DFT results

Calculations on KHBrI (space group P1) with DFT (r2SCAN) yield a maximum zone-centre vibrational frequency of the computational cell of 1744 cm-1. Calculations on CdPbSTe (space group R3m, No. 160) with PET-MAD-S 1.6 (machine-learned potential) yield a V/N of 33 Å3/atom. With r²SCAN-L, we obtain for AlTa2W (space group Fm-3m, No. 225) a ΔEf of 0.0 eV per atom. Calculations on HI2Nd (space group P63/mmc, No. 194) with r²SCANh (remark: doubtful: the run may have ended in a false, metastable or unconverged electronic or spin state) yield a calculated electronic band gap of 2.2 eV. With DFT (PBEsol), we obtain for AlKS2 (space group C2, No. 5) an average ε∞ of 3.181 and a static refractive index n(0) averaged over directions of 1.784. Calculations on CsCl-type AlRu with PET-OMAD-S (machine-learned potential) yield a V/N of 13 Å3/atom. Experiment gives AlRu (Pm-3m) a volume of 13.39 Å³/atom (diffraction). Calculations on Se6Ti2V (space group R-3, No. 148) with r²SCAN+D3(BJ) yield a net magnetic moment μ of 0.1 Bohr magnetons per atom. Calculations on AlVO4 (space group F-43m) (at 4.5 GPa) with GW (G0W0 from PBE) yield a calculated direct gap Eg,dir of 6.954 eV. With hybrid DFT (HSE06), we obtain for CuTi2W (space group P4/mmm, No. 123) an average DOS within approximately ±0.2 eV of the Fermi level of 0.744 states/eV per atom and a mean Fermi speed of 4.290 10⁵ m/s. With DFT (LDA), we obtain for MgPt6Sn (space group P4/mmm, No. 123) (lattice parameters set to MgPt6Al values) a calculated electronic band gap of 0.0 eV. Calculations on 2H-NbS2 ((0001) biaxial strain, ε = -2.4%) with DFT (LDA) yield a V/N of 17 Å3/atom. With PET-OMat-S (machine-learned potential), we obtain for Al3As4Ga5Sb4 (space group Amm2, No. 38) (+3% [100] uniaxial strain) an E(ε) − E(0) of 6.204 meV/atom and a σ (uniaxial, tension positive) of 2.408 GPa.